trigonal AlIn₂As₂Sb in P3m1, No. 156, 3 GPa by MACE-MPA-0 (machine-learned potential) => volume 28.0 A^3/atom
orthorhombic GaInAsSb in Pmm2, No. 25, lattice fixed to that of InGaPSb by r2SCAN => mean nearest-neighbour (NN) spacing 2.542 Å, average distance from the As site to its 4 nearest neighbors 2.545 Å
orthorhombic Zr₂MoRu₃Si₃ (zirconium molybdenum ruthenium silicide) in Amm2, No. 38 by PBE (remark: doubtful: it includes the strain energy of another functional's geometry) => E_form -0.73 eV/atom
monoclinic tungsten diphosphide by PET-MAD-S 1.6 (machine-learned potential) => volume 14.7 A^3/atom; vs lab value: volume = 14.60 Å³/atom (diffraction)
monoclinic YSc₂In₂N₅ (yttrium scandium indium nitride) in Cm, No. 8, under biaxial strain of -3% in the (001) plane by MACE-MPA-0 (machine-learned potential) => strain energy per atom 25.35 meV atom⁻¹, mean in-plane stress σ∥ (positive = tensile) -10.88 GPa
tetragonal sodium disilicate (Na₂Si₂O₅) in P4/mmm, No. 123, under biaxial strain of +0.5% in the (100) plane by PBE => cell parameter along the c axis 7.607 Å, volumetric mass density 3.388 g/cc, mean nearest-neighbour (NN) spacing 1.882 Å, min. O–1NN distance 1.702 Å, longest O–neighbour distance in the first coordination sphere 1.753 Å, strain component in the direction normal to (100) -1.329 %; vs lab value: unstrained Na2Si2O5 (phase not stated): density = 2.496 g/cm³
rhombohedral Pt₃TeO₆ in R3, No. 146 by PBE => volume 13.6 A^3/atom
orthorhombic Hf₂ZrTiO₈ (hafnium zirconium titanium oxide) in Pmm2, No. 25 by LDA => electron band mass 1.30 m_e
orthorhombic Co₂Pt₃PdNi₂ intermetallic in Pmm2, No. 25 by PBE => density of states N(E) averaged over approximately EF ± 0.2 eV 1.396 states/eV per atom, spin polarization near EF -66.79 %, maximum spin magnetic moment on a single atom 1.946 μB
alpha-aluminum oxide in R-3c, No. 167, 15 GPa by GW (G₀W₀@PBE) => calculated min. direct gap 9.616 eV; vs lab value: Al2O3 (R-3c) at ambient pressure: band gap = 8.8 eV
cubic Eu₄PdGa₁₂ intermetallic in Im-3m, No. 229 by PBE+U => volume 20.9 A^3/atom
tetragonal ruthenium sesquisilicide, under biaxial strain of +1.5% in the (001) plane by PBEsol => strain component in the direction normal to (001) -1.209 %
tetragonal CdMgGe₂O₄ in P4mm, No. 99 by rev-vdW-DF2 => E_form -1.41 eV/atom
monoclinic Pd₃Co₅Si₈ (palladium cobalt silicide) in Cm, No. 8, +3% uniaxial strain parallel to [100] by MACE-MPA-0 (machine-learned potential) => volume 12.9 A^3/atom
rhombohedral InAlPAs in R3m, No. 160, under biaxial strain of -0.8% in the (11-20) plane by r2SCAN => electron band mass 0.11 m_e
orthorhombic Al₂Ce₂GeSi in Imm2, No. 44, -2% uniaxial strain parallel to [001] by MACE-MPA-0 (machine-learned potential) => strain energy per atom 3.889 meV atom⁻¹, uniaxial stress σ (positive in tension) -2.862 GPa